DFT results

- LaMoB4 [Pbam]: a fit to the RPA's screening (on r²SCAN's bands) screening parameter 1.46 Å⁻¹
- SrNbCN [Pmmn]: DFT (r2SCAN) E_form -0.86 eV per atom
- B4AsP3 [Pmn2_1]: r²SCAN+rVV10 net spin moment 0.00 Bohr magnetons per atom
- CuTiO3 [Imm2]: r²SCAN+U maximum local magnetic moment 0.69 Bohr magnetons, saturation magnetisation μ_0M_s 0.00 T, energy of the lowest non-ferromagnetic order relative to the ferromagnetic state -1 meV per magnetic atom
- Y4Pt2BrCl [P4/mmm]: DFT-PBEsol density 7.90 g/cm^3, formation energy ΔEcp relative to the most competing phases 265 meV per atom, total DOS at the Fermi energy 0.76 per eV per atom
- AlGeSe [P-3m1]: HSE06+D3 V/N 23.3 Å3/atom
- Ni3Be2 [P4/mmm]: DFT (r2SCAN) (remark: the magnetic order is undecided) net spin moment 0.13 Bohr magnetons per atom
- Ac2CuGa3 [P6/mmm]: DFT (r2SCAN) net spin moment 0.00 Bohr magnetons per atom
- Ti2HgC [P-3m1]: DFT (r2SCAN) V/N 15.0 Å3/atom
- Ge9Te2 [P-4m2]: HSE06 with spin-orbit coupling calculated band gap Eg 0.00 eV
- γ′-V2O5 [Pnma]: DFT (r2SCAN) density 3.13 g/cm^3, formation energy ΔEcp relative to the most competing phases 19 meV per atom, cohesive energy (E_coh) 5.82 eV per atom; vs experiment: V2O5 (Pmmn): density 3.357 g/cm³, cohesive energy 5.56 eV per atom
- NaGdO2 [I41/amd], ion: H, by: interstitial, directions: 3: a search for hops corrected in HSE06 (with a learned potential, which alone relaxed some or all structures) (remark: here with no correction for the supercell's size) energy barrier for interstitial hydrogen migration in three dimensions with the HSE06 hybrid functional 0.94 eV
- Ti10Si5Te2 [Ccce]: DFT (r2SCAN) V/N 16.5 Å3/atom
- BiScO4 [P2/c]: r²SCAN+rVV10 V/N 14.4 Å3/atom
- Ti6Ge5 [Ibam]: DFT (r2SCAN) E_form -0.71 eV per atom; vs experiment: formation enthalpy -772 kJ/mol (give or take 0.052, by the third law with an estimated entropy, at 298 K, by Knudsen effusion mass spectrometry)
- ScAl4P5 [Cmc2_1]: hybrid DFT (HSE06) calculated band gap Eg 2.42 eV